Computed values

1. AgY15Ba32O48F16 (space group Cm): r2SCAN meta-GGA ΔEf -3.40 eV/atom
2. Nd3Cu2HfPO28S3Te4 (space group P1): r2SCAN+U ΔEf -2.12 eV/atom
3. ScW2N4 (space group Pnnm), neutral N vacancy: r2SCAN meta-GGA total magnetic moment change ΔM upon vacancy formation 0.00 μ_B
4. Ta (space group Pmma): r2SCAN meta-GGA density ρ 16.57 g/cm3, E_hull (compound itself excluded from the hull) 51 meV atom⁻¹, atomisation energy per atom 7.92 eV/atom, Fermi-level density of states 1.12 per eV per atom; vs expt.: Ta (Im-3m): density = 16.67 g/cm³ (polycrystal, machined from rod), cohesive energy = 8.1 eV per atom (0 K)
5. indium gallium sulfide (InGaS3) (space group P3c1): r2SCAN+rVV10 density ρ 4.09 g/cm3, E_hull (compound itself excluded from the hull) 34 meV atom⁻¹, atomisation energy per atom 3.75 eV/atom
6. ScMoGaGe3 (space group C2), (110) surface: r2SCAN meta-GGA γ_surf 1.12 J m⁻²
7. W2SeS3 (space group Pnma): r2SCAN meta-GGA total magnetic moment per atom 0.00 Bohr magnetons per atom
8. magnesium hafnium nitride (MgHfN2) (space group I41/amd), H_i: r2SCAN, against HSE06's band edges E_f(H_i⁺, EF = E_VBM) 0.04 eV
9. Rh3Pt8Ge (space group P-3m1): r2SCAN meta-GGA (remark: the magnetic order is undecided) total magnetic moment per atom 0.23 Bohr magnetons per atom
10. strontium ruthenium oxide (Sr3Ru4O16) (space group P-4): r2SCAN meta-GGA (remark: the magnetic order is undecided) max. atomic moment 0.79 μ_B, saturation magnetization 0.07 T, absolute value of the spin polarization at EF 99 %, energetic preference for ferromagnetism over the lowest-lying alternative ordering -4 meV per magnetic atom
11. RbPd2As2 (space group C2/m): r2SCAN meta-GGA density ρ 5.92 g/cm3, E_hull (compound itself excluded from the hull) -33 meV atom⁻¹, atomisation energy per atom 3.48 eV/atom, Fermi-level density of states 0.27 per eV per atom
12. indium nitride (In4N3) (space group I-4m2): r2SCAN+rVV10 area-averaged γ of the equilibrium crystal shape (ECS) 1.17 J m⁻², fractional area of the dominant set of symmetry-equivalent faces on the Wulff polyhedron 48 %, Wulff shape flatness 1.72, degree of elongation of the equilibrium particle shape 1, formation energy of a 5-nanometer particle 0.103 eV/atom
13. Mg4As2Te (space group Fd-3m), (311) face: r2SCAN+rVV10 (remark: perhaps lowered by a distortion) γ_surf 0.78 J m⁻²
14. Mo2KO4F5 (space group P21/m): HSE06+D3 ΔEf -2.37 eV/atom
15. alpha-La: r2SCAN+rVV10 total magnetic moment per atom 0.00 Bohr magnetons per atom
16. CsAcTa2O7 (space group P4/mmm): r2SCAN meta-GGA bulk elastic modulus 86 GPa
17. Ni4GeSi3 (space group Pm): r2SCAN meta-GGA cell volume per atom 12.3 Å³/atom
18. Lu6Ge4O17 (space group P2/c): HSE06 hybrid DFT calculated band gap Eg 5.38 eV
19. TcNb10UBi4O36 (space group P-1): r2SCAN meta-GGA ΔEf -2.56 eV/atom
20. KIr4Al3Sn intermetallic (space group P4/nmm): r2SCAN+rVV10 cell volume per atom 17.6 Å³/atom
21. LaSc8Mg23 intermetallic (space group P4/mmm), (111) face: r2SCAN meta-GGA γ_surf 0.96 J m⁻²
22. KNa2AuO2 (space group Pnnm), (011) surface: r2SCAN meta-GGA γ_surf 0.55 J m⁻²
23. Li4(C2)(CN2) (space group P4/mmm): r2SCAN meta-GGA density ρ 1.39 g/cm3, E_hull (compound itself excluded from the hull) 47 meV atom⁻¹, atomisation energy per atom 4.72 eV/atom
24. scandium indium telluride (ScInTe2) (space group R-3m), H_i: r2SCAN+rVV10 H–host binding energy for a single guest atom -0.80 eV, relaxation volume of one H interstitial -13.8 Å3, H-induced change in net cell magnetic moment (one atom added) 0.00 μ_B
25. Ni12Au2HgSn5 (space group Fmm2), (010) surface: RPBE (remark: relaxed again to a volume 8% larger than its try's) ΔE_O (RPBE) 2.65 eV, adsorption energy of OOH calculated with the RPBE functional 4.48 eV, energy of adsorption of O minus that of OOH using the Hammer–Hansen–Nørskov revised PBE (RPBE) functional -1.83 eV
26. GaMg2Lu3Ge2O12 (space group P1), (-112) face: r2SCAN meta-GGA γ_surf 1.53 J m⁻²
27. Mg8ZnN6 (space group P63/mcm): HSE06 hybrid DFT calculated band gap Eg 2.18 eV
28. tantalum tungsten arsenide (TaW2As) (space group P4/nmm): r2SCAN meta-GGA shear modulus G 124 GPa, Young's modulus 291 GPa
29. TiSi2P4 (space group R3m), (0001) face: r2SCAN meta-GGA γ_surf 0.04 J m⁻²
30. stannite-type CdCu2SiTe4: HSE06 with spin-orbit coupling ΔEg (smallest vertical gap minus band gap, HSE06 with SOC) 0.03 eV, HSE06 energy gap without minus with spin-orbit interaction 0.22 eV
31. Fe2O5P (space group C2/c): r2SCAN+U max. atomic moment 3.93 μ_B, saturation magnetization 0.00 T, energetic preference for ferromagnetism over the lowest-lying alternative ordering -58 meV per magnetic atom; vs expt.: Fe2O5P (Pnma): ordered moment = 4.22 μB (for Fe, the larger of two iron sites, at 12.1 K)
32. ReTeSe (space group P-1): r2SCAN+rVV10 ΔEf -0.24 eV/atom